First-principles data

At the optB88-vdW level, Ga5Al3N4Sb4 in R3m shows a DOS near EF (about ±0.4 eV) of 0.258 states/eV per atom.
At the r2SCAN+rVV10 level, SnCd4SSe4 in R3m shows a volume of 23.0 Å³ per atom.
According to PET-OMat-S (machine-learned potential), samarium iridium boride (SmIr3B) in Pm-3m (+0.75% biaxial strain in the (001) plane) has a volume of 15.6 Å³ per atom.
At the GGA-PBEsol level, barium gallium selenide (BaGa2Se4) in Cccm (+0.75% biaxial strain in the (010) plane) shows a volume of 28.4 Å³ per atom.
According to BEEF-vdW, the Sc-Ir-Zn compound Sc4Ir2Zn in R-3m has a formation energy per atom of -0.72 eV per atom.
According to HISS, Ta3ReS6Se2 in Imm2 (+1.5% biaxial strain in the (010) plane) has a calculated energy gap of 0.00 eV.
At the PET-OMat-S (machine-learned potential) level, lead yttrium molybdenum oxide (Pb3Y2MoO9) in P-3m1 (remark: without LO-TO splitting) shows a highest optical phonon frequency at Γ of 808 cm⁻¹.
According to GGA-PBEsol, the La-Rh-Ga compound LaRhGa in P-62m has a calculated energy gap of 0.00 eV.
At the BEEF-vdW level, C4H4N8 in P21/c (at 0.5 GPa) shows a conduction-band effective mass of 1.87 m_e.
At the HSE level, Rb2PbCl4 in C2/m (remark: doubtful: it relaxed to a cell whose proportions differ from the given one's by over 8%) shows a volume of 34.4 Å³ per atom.
According to r2SCAN+rVV10, the Ni-Cd-Al compound Ni4Cd3Al in I4/mmm has a calculated energy gap of 0.00 eV.
According to LAK, Pb3SnSe4 in I4/mmm has a calculated minimum direct band gap of 0.534 eV.
At the r²SCAN level, the Ba-Ca-Cd-Au compound Ba3Ca3CdAu4 in Cm shows a volume of 31.8 Å³ per atom.
At the GGA-PBEsol level, strontium gadolinium fluoride (SrGdF5) in P4/mmm shows a ρ of 6.113 g/cm^3, an average nearest-neighbor distance of 2.407 Å, an a-axis length of 3.842 Å, a cell parameter along the c axis of 6.255 Å and a ⟨dNN⟩ (Gd site, 8-fold coordination) of 2.299 Å.
According to GGA-PBEsol, HfTi3CN2 in P1 (-2.4% uniaxial strain along [100]) has a DOS near EF (about ±0.4 eV) of 0.337 states/eV per atom, an energy relative to the unstrained structure of 7.060 meV/atom and a σ (uniaxial, tension positive) of -8.400 GPa.
At the PET-OMat-S (machine-learned potential) level, Sr2Ti2Sb2OF2 in I4/mmm (+1.5% biaxial strain in the (001) plane) shows a lowest optical-branch frequency at the BZ center (negative for an imaginary mode) of 58.98 cm⁻¹.
At the HSE06+D3(BJ) level, XeF2 in Fm-3m shows a calculated energy gap of 0.00 eV.
According to GGA-PBEsol, the Y-Ir-Pd compound Y2IrPd3 in R-3m (at 4 GPa) has a volume of 17.5 Å³ per atom.
According to r²SCAN, the Pt-Ag-Cu-Al compound Pt3AgCu2Al2 in Pmmm has a DOS near EF (about ±0.2 eV) of 0.227 states/eV per atom, a G_Hill of 75.80 GPa, a Young's modulus (Voigt–Reuss–Hill average) of 200.5 GPa, a Voigt-Reuss-Hill Poisson ratio ν_VRH of 0.323, an aggregate compressional wave velocity VP of 4.735 km/s and a polycrystalline transverse sound velocity of 2.423 km/s.
According to r2SCAN+D3(BJ), C2HgN2 in I-42d (+4.5% shear strain between [110] and [001]) has a hole eff. mass (directional harmonic avg.) of 2.277 m_e, an energy relative to the unstrained structure of 0.535 meV/atom and a shear stress component of 0.184 GPa.
According to r²SCAN, Zn3SnCd6S2Te8 in P1 has a hole eff. mass (directional harmonic avg.) of 1.312 m_e.
At the r²SCAN level, KNaBi2Ti4O12 in Amm2 shows a calculated energy gap of 2.89 eV.
At the GGA-PBEsol level, KGdTe2 in R-3m shows an a-axis length of 4.461 Å, a cell parameter along the c axis of 24.27 Å, a ρ of 5.377 g/cm^3 and an average nearest-neighbor distance of 3.188 Å. In experiments on KGdTe2 (R-3m), a = 4.497, c = 24.433 Å (diffraction).
At the r²SCAN level, Hf2CoNiSi2Ge2 in P1 (P1 order with 38% unlike pairs) shows a volume of 14.5 Å³ per atom.